Computed values

MgCdZn2O4 (P3m1) | PBE | unit-cell parameter a: 3.354 Å | c: 11.01 Å | crystallographic density D_x: 5.131 g/cc | nearest-neighbor distance averaged over all atoms: 2.014 Å | minimum first-shell coordination distance d_min of Mg: 1.991 Å | longest Mg–neighbour distance in the first coordination sphere: 2.018 Å
C₄GeSi₃Sn₂ (R3m, #160) | rev-vdW-DF2 | unit-cell parameter a: 3.186 Å | c: 50.61 Å | crystallographic density D_x: 4.952 g/cc | nearest-neighbor distance averaged over all atoms: 2.024 Å | minimum first-shell coordination distance d_min of Sn: 2.079 Å | longest Sn–neighbour distance in the first coordination sphere: 2.275 Å
BiTaTe₄ (Pmn2₁, #31), under biaxial strain of -1.6% in the (001) plane | PBE+D3(BJ) | unit-cell parameter a: 3.792 Å | lattice constant b: 7.346 Å | c: 12.88 Å | crystallographic density D_x: 8.334 g/cc | nearest-neighbor distance averaged over all atoms: 2.817 Å | minimum first-shell coordination distance d_min of Te: 2.710 Å
CdCoO₂ (Pmmm, #47) | PBE | unit-cell parameter a: 3.219 Å | lattice constant b: 3.266 Å | c: 4.538 Å | crystallographic density D_x: 7.079 g/cc | nearest-neighbor distance averaged over all atoms: 2.269 Å
BiSbSe₃ (Cc, #9), under biaxial strain of +2% in the (100) plane | PBE | unit-cell parameter a: 10.72 Å | lattice constant b: 8.123 Å | c: 7.461 Å | crystallographic density D_x: 6.050 g/cc | nearest-neighbor distance averaged over all atoms: 2.711 Å | minimum first-shell coordination distance d_min of Sb: 2.668 Å
Mg₂O₂PSc (I4/mmm, #139) | PBEsol | unit-cell parameter a: 3.841 Å | c: 10.91 Å | crystallographic density D_x: 3.229 g/cc | nearest-neighbor distance averaged over all atoms: 2.149 Å
TaNbV2O10 (Pm), +1% biaxial strain in the (100) plane | PBE | unit-cell parameter a: 5.490 Å | lattice constant b: 3.487 Å | c: 11.99 Å | crystallographic density D_x: 3.877 g/cc | nearest-neighbor distance averaged over all atoms: 1.789 Å | minimum first-shell coordination distance d_min of V: 1.640 Å
Sn3Ge3N8 (Pm), +0.75% biaxial strain in the (100) plane | PBE | unit-cell parameter a: 8.472 Å | lattice constant b: 3.309 Å | c: 8.601 Å | crystallographic density D_x: 5.436 g/cc | nearest-neighbor distance averaged over all atoms: 1.917 Å | minimum first-shell coordination distance d_min of Sn: 2.003 Å
LaScAl2O6 (Imm2), +4.5% biaxial strain in the (010) plane | PBEsol | unit-cell parameter a: 5.529 Å | lattice constant b: 7.170 Å | c: 5.451 Å | crystallographic density D_x: 5.130 g/cc | nearest-neighbor distance averaged over all atoms: 1.979 Å | minimum first-shell coordination distance d_min of Sc: 2.150 Å
Cr₂La₈Ni₂O₁₇ (C2, #5) | PBE+U | unit-cell parameter a: 11.29 Å | lattice constant b: 11.20 Å | c: 6.827 Å | conventional-cell β: 113.9 deg
C₆Mn₂₀W₃ (Fm-3m, #225) | PBE | unit-cell parameter a: 10.52 Å
HfTaSe2Te2 (Cm) | PBE+D3(BJ) | unit-cell parameter a: 26.28 Å | lattice constant b: 3.618 Å | c: 6.422 Å | crystallographic density D_x: 8.662 g/cc | nearest-neighbor distance averaged over all atoms: 2.684 Å | conventional-cell β: 104.0 deg
Mo4S5Se3 (P3m1), +1% biaxial strain in the (0001) plane | PBE+D3(BJ) | unit-cell parameter a: 3.227 Å | c: 24.57 Å | crystallographic density D_x: 5.852 g/cc | nearest-neighbor distance averaged over all atoms: 2.450 Å | minimum first-shell coordination distance d_min of Mo: 2.408 Å | longest Mo–neighbour distance in the first coordination sphere: 2.525 Å
Mg₂Ni₈SnSr₃ (C2/m, #12) | PBE | unit-cell parameter a: 15.67 Å | lattice constant b: 4.046 Å | c: 9.502 Å | conventional-cell β: 118.4 deg
In4As3Sb (Cm), -0.8% uniaxial strain along [100] | PBEsol | unit-cell parameter a: 14.42 Å | lattice constant b: 4.388 Å | c: 7.616 Å | crystallographic density D_x: 5.638 g/cc | nearest-neighbor distance averaged over all atoms: 2.649 Å | minimum first-shell coordination distance d_min of In: 2.615 Å
CoNi₃Pt₄Si₈ (Pm, #6) | PBE | unit-cell parameter a: 5.392 Å | lattice constant b: 3.471 Å | c: 11.73 Å | crystallographic density D_x: 9.382 g/cc | nearest-neighbor distance averaged over all atoms: 2.344 Å | conventional-cell β: 90.10 deg
AlInN₂ (P3m1, #156), +1% strain applied along the [0001] axis | PBE | unit-cell parameter a: 3.329 Å | c: 5.555 Å | crystallographic density D_x: 5.290 g/cc | nearest-neighbor distance averaged over all atoms: 1.972 Å | minimum first-shell coordination distance d_min of In: 2.120 Å | longest In–neighbour distance in the first coordination sphere: 2.215 Å
O₅TiW (I4mm, #107), under 10 GPa | PBE | unit-cell parameter a: 5.140 Å | c: 8.724 Å | crystallographic density D_x: 4.492 g/cc | nearest-neighbor distance averaged over all atoms: 1.827 Å | ⟨d⟩ from the Ti site to its 5 NNs: 1.853 Å
Cu₂S₄SnTl₂ (Ibam, #72), under biaxial strain of -1.2% in the (100) plane | PBEsol | unit-cell parameter a: 5.288 Å | lattice constant b: 11.18 Å | c: 13.20 Å | crystallographic density D_x: 6.665 g/cc | nearest-neighbor distance averaged over all atoms: 2.500 Å | minimum first-shell coordination distance d_min of S: 2.270 Å; vs lab value: Cu2S4SnTl2 (Ibam): a = 5.379, b = 11.268, c = 13.413 Å (175 K, diffraction, on the paper's own axes)
AlCuIrRu (P4mm, #99) | PBEsol | unit-cell parameter a: 2.859 Å | c: 6.359 Å | crystallographic density D_x: 12.26 g/cc | nearest-neighbor distance averaged over all atoms: 2.527 Å
GaInSe₂, 2D sheet | r²SCAN | unit-cell parameter a: 3.895 Å | nearest-neighbor distance averaged over all atoms: 2.562 Å | vertical distance between the top and bottom atoms: 5.070 Å | minimum first-shell coordination distance d_min of Ga: 2.508 Å | longest Ga–neighbour distance in the first coordination sphere: 2.621 Å
W3MoS8 (Imm2), -0.8% biaxial strain in the (010) plane | PBE+D3(BJ) | unit-cell parameter a: 3.127 Å | lattice constant b: 24.29 Å | c: 5.417 Å | crystallographic density D_x: 7.295 g/cc | nearest-neighbor distance averaged over all atoms: 2.400 Å | minimum first-shell coordination distance d_min of S: 2.395 Å
AlN₃ScY (Imm2, #44), under biaxial strain of -2% in the (010) plane | PBEsol | unit-cell parameter a: 3.079 Å | lattice constant b: 4.698 Å | c: 9.253 Å | crystallographic density D_x: 5.034 g/cc | nearest-neighbor distance averaged over all atoms: 2.112 Å | minimum first-shell coordination distance d_min of Sc: 2.112 Å
TiTaVSi6 (P2), -1% biaxial strain in the (001) plane | r²SCAN | unit-cell parameter a: 4.615 Å | lattice constant b: 6.414 Å | c: 4.689 Å | crystallographic density D_x: 6.149 g/cc | nearest-neighbor distance averaged over all atoms: 2.494 Å | minimum first-shell coordination distance d_min of Ta: 2.571 Å